First-principles data

Q: What does r2SCAN+rVV10 give for the rubidium potassium magnesium chloride RbKMgCl₄ [No. 107]?
A: The calculated band gap is 5.66 eV.

Q: What does HSE06 give for CeOsGeH₂ [No. 63]?
A: The calculated band gap is 0.00 eV.

Task: estimate the HSE06 result for the calcium phosphide Ca₅P₉ [No. 43].
Answer: calculated band gap 0.00 eV

Task: estimate the HSE06 result for Ba₂MgS₂Cl₂ [No. 139].
Answer: calculated band gap 3.53 eV

Task: estimate the HSE06 result for Ca4PI5 [C2/m].
Answer: calculated band gap 2.90 eV

Q: What does HSE06 give for C₅H₃N₃ [No. 19]?
A: The calculated band gap is 4.73 eV.

Q: What does GW (G0W0 from r2SCAN) give for Ga₄SnSb₂Se [No. 121]?
A: The calculated band gap is 0.61 eV.

Task: estimate the HSE06 result for the rubidium lithium calcium fluoride Rb₂LiCaF₆ [No. 123].
Answer: calculated band gap 0.00 eV

Task: estimate the HSE06 result for RaSbO2I [Cmcm].
Answer: calculated band gap 3.42 eV

Q: What does r2SCAN+rVV10 give for Y6InSi2Se3 [C2/m]?
A: The calculated band gap is 0.00 eV.

Q: What does r2SCAN give for Ba₂Cu₂TeSeF₂ [No. 99]?
A: The calculated band gap is 1.48 eV.

Q: What does HSE06 give for the cerium nickel palladium hydride CeNi₄PdH₇ [No. 216]?
A: The calculated band gap is 0.00 eV.

Q: What does HSE06 give for C₄H₁₆Mn₂N₂O₁₄P₂ [No. 14]?
A: The calculated band gap is 3.76 eV.

Q: What does HSE06 give for LiSr₂TaN₃F [No. 61]?
A: The calculated band gap is 4.10 eV.

Task: estimate the HSE06 result for the cesium lead palladium fluoride CsPbPdF₆ [No. 74].
Answer: calculated band gap 2.93 eV

Q: What does GW (G0W0 from r2SCAN) give for reznitskyite (CaMgVO₄F)?
A: The calculated band gap is 6.64 eV.

Q: What does HSE06 give for the gadolinium chloride Gd₂Cl₅ [No. 11]?
A: The calculated band gap is 1.36 eV.

Q: What does HSE06 give for LiSrIrH6 [F-43m]?
A: The calculated band gap is 4.77 eV.

Task: estimate the HSE06 result for the mercury molybdenum oxide Hg₂Mo₂O₇ [No. 2].
Answer: calculated band gap 3.03 eV

Task: estimate the HSE06 result for the potassium dysprosium selenide KDySe₂ [No. 166] (remark: 4f levels left out).
Answer: calculated band gap 2.70 eV

Q: What does HSE06 give for ordered LaAs₀.₈P₀.₂ [No. 71]?
A: The calculated band gap is 0.00 eV.

Q: What does HSE06 give for the lithium cadmium molybdenum fluoride Li₂CdMoF₈ [No. 12]?
A: The calculated band gap is 2.25 eV.

Task: estimate the GW (G0W0 from r2SCAN) result for potassium disulfide (K₂S₂) [No. 189].
Answer: calculated band gap 4.04 eV

Task: estimate the HSE06 result for RbIO3 [Pmn21].
Answer: calculated band gap 3.85 eV
Measurements on RbIO3 (R3m) find an optical gap of 4.0 eV (at an unstated temperature).

Q: What does HSE06 give for LaAlSe3 [C2/m]?
A: The calculated band gap is 1.92 eV.

Task: estimate the r2SCAN result for the Sc-Ir compound ScIr₃ [No. 139].
Answer: calculated band gap 0.00 eV

Task: estimate the HSE06 result for the lithium strontium gadolinium telluride LiSrGdTe₃ [No. 63].
Answer: calculated band gap 1.57 eV

Q: What does HSE06 give for C₈H₇BrO₄ [No. 14]?
A: The calculated band gap is 2.95 eV.

Task: estimate the r2SCAN+rVV10 result for Ac₆CdSi₂S₁₄ [No. 143].
Answer: calculated band gap 2.51 eV

Q: What does HSE06 give for the erbium zirconium sulfide Er₂ZrS₅ [No. 62] (remark: 4f levels left out)?
A: The calculated band gap is 2.07 eV.

Q: What does HSE06 give for Ta₂CSeS [No. 156]?
A: The calculated band gap is 0.00 eV.

Q: What does r2SCAN+rVV10 give for RbPdHBr₆ [No. 2]?
A: The calculated band gap is 0.69 eV.